r²SCAN+U run on Sr3Bi2Fe2O9 (space group C2/m) finished: largest atomic moment = 3.75 μB, magnetisation = 0.00 T, size of the spin polarisation at Fermi level = 0.0 %, lead of parallel spins over the best other order = -196 meV per magnetic atom
DFT-r2SCAN run on orthorhombic CoYB2 (space group Pnma, No. 62) finished: largest atomic moment = 0.72 μB, magnetisation = 0.00 T, lead of parallel spins over the best other order = -9 meV per magnetic atom
r²SCAN+rVV10 run on monoclinic CrIn2Te4 (space group C2, No. 5) (remark: the magnetic order is undecided) finished: largest atomic moment = 3.61 μB, magnetisation = 0.00 T, lead of parallel spins over the best other order = 0.0 meV per magnetic atom
r²SCAN+rVV10 run on trigonal MnCu2Te2 (space group P-3m1, No. 164) finished: largest atomic moment = 4.18 μB, magnetisation = 0.00 T, size of the spin polarisation at Fermi level = 0.0 %, lead of parallel spins over the best other order = -305.8 meV per magnetic atom
r²SCAN+rVV10 run on orthorhombic CrNa5Br8 (space group Cmmm, No. 65) (remark: the magnetic order is undecided) finished: largest atomic moment = 2.88 μB, magnetisation = 0.09 T, lead of parallel spins over the best other order = 0.0 meV per magnetic atom
DFT-PBE run on rhombohedral FeTeI7 (space group R3m, No. 160) finished: largest atomic moment = 3.46 μB, magnetisation = 0.00 T, lead of parallel spins over the best other order = -13 meV per magnetic atom
r²SCAN+rVV10 run on tetragonal FeSr2O3Cl (space group P4/nmm, No. 129) finished: largest atomic moment = 3.62 μB, magnetisation = 0.00 T, lead of parallel spins over the best other order = -255 meV per magnetic atom [measured: ordered moment 3.929 μB (for Fe, 4 K, neutron powder diffraction)]
DFT-r2SCAN run on rhombohedral Ti4H5 (space group R-3m, No. 166) finished: largest atomic moment = 0.28 μB, magnetisation = 0.11 T, size of the spin polarisation at Fermi level = 3 %, lead of parallel spins over the best other order = 2 meV per magnetic atom